First-principles data

At the r2SCAN+D3(BJ) level, a sheet of W2ReS6 in Cm (2 layers) shows an electronic density of states near the Fermi level (within about 0.2 eV) of 0.488 states/eV per atom.

At the HISS+SOC level, the (001) surface of Zr$_2$MoSi$_6$ (zirconium molybdenum silicide) in C222 (6.7 Å thick film) shows an electronic density of states near the Fermi level (within about 0.2 eV) of 0.343 states/eV per atom.

At the r²SCAN level, the (110) surface of Ca-Y-Pt compound CaYPt$_2$ in Fm$\bar{3}$m (7.3 Å thick film) shows an electronic density of states near the Fermi level (within about 0.2 eV) of 0.500 states/eV per atom.

According to GGA-PBEsol, the (10$\bar{1}$0) surface of Nb-V-Pt compound Nb$_3$V$_3$Pt$_2$ in R32 (8.1 Å thick film) has an electronic density of states near the Fermi level (within about 0.2 eV) of 1.334 states/eV per atom.

According to HSE12, the (10$\bar{1}$0) surface of NbTi$_2$C$_3$ (niobium titanium carbide) in P$\bar{3}$m1 (8.0 Å thick film) has an electronic density of states near the Fermi level (within about 0.2 eV) of 0.178 states/eV per atom.

According to r²SCAN, the (110) surface of Mg-Nb-Ir compound MgNb$_2$Ir$_3$ in P4/mmm (8.3 Å thick film) (remark: doubtful) has an electronic density of states near the Fermi level (within about 0.2 eV) of 0.606 states/eV per atom.

According to r2SCAN+rVV10, Fe3Ge in Fm-3m has an electronic density of states near the Fermi level (within about 0.2 eV) of 0.785 states/eV per atom, an average band velocity magnitude at E$_F$ of 3.624 10⁵ m/s, a spin polarization around the Fermi energy of -51.87 % and a maximum local spin moment of 2.657 μ_B. As measured, Fe3Ge (Pm-3m) has an ordered moment of 2.2 μB (for Fe, by magnetisation measurements).

According to mBEEF, the (111) surface of Cs$_2$TcBr$_6$ (cesium technetium bromide) in Fm$\bar{3}$m (12.1 Å thick film) has an electronic density of states near the Fermi level (within about 0.2 eV) of 1.707 states/eV per atom.

According to HSE, the (110) surface of Ti-W compound Ti$_2$W in I4/mmm (6.8 Å thick film) has an electronic density of states near the Fermi level (within about 0.2 eV) of 1.139 states/eV per atom.

At the r2SCAN+SOC level, the (11$\bar{2}$0) surface of HfTi$_2$MoN$_4$ (hafnium titanium molybdenum nitride) in P$\bar{3}$m1 (7.3 Å thick film) shows an electronic density of states near the Fermi level (within about 0.2 eV) of 0.458 states/eV per atom.

According to r²SCAN, the (110) surface of Mg-Y-Au compound MgY$_2$Au in P4/mmm (5.2 Å thick film) has an electronic density of states near the Fermi level (within about 0.2 eV) of 1.135 states/eV per atom.

According to vdW-DF2, the (110) surface of Pt-Cu compound Pt$_3$Cu in P4/mmm (9.7 Å thick film) has an electronic density of states near the Fermi level (within about 0.2 eV) of 1.353 states/eV per atom.